Task: estimate the PBE result for BaZnSbF (space group P4/nmm) (on the lattice of BaZnAsF).
Answer: computed band gap 0.00 eV

Task: estimate the LDA result for FeNbSe4 (space group P-6m2).
Answer: density of states within about 0.2 eV of the Fermi level 0.709 states/eV per atom, spin polarisation near the Fermi level -14.05 % and largest spin moment on one atom 1.704 μB

Task: estimate the PBEsol result for C7Sn (space group Cm) (remark: without LO-TO splitting).
Answer: highest zone-center phonon frequency 1457 cm-1

Q: What does PBEsol give for RhNiAs (space group P4/nmm)?
A: The volume is 12.9 Å³/atom.
Measurements on it find a volume of 13.05 Å³/atom (diffraction).

Task: estimate the r2SCAN+D4 result for trigonal Te (space group P3121).
Answer: computed smallest direct gap 0.432 eV
When it is measured, the band gap is 0.34 eV (at 10 K, by optical absorption, on a single crystal).

Task: estimate the LDA result for beta-mercurous molybdate (remark: doubtful).
Answer: mean electron effective mass 1.00 m_e

Task: estimate the MACE-MPA-0 (machine-learned potential) result for FeNiPBr (space group P3m1).
Answer: formation energy -0.19 eV/atom

Q: What does MACE-MPA-0 (machine-learned potential) give for CuAgInSn (space group P3m1) (+3% biaxial strain in the (10-10) plane, other dimensions held)?
A: The energy relative to the unstrained cell is 12.27 meV/atom and the mean in-plane stress, positive in tension is 2.667 GPa.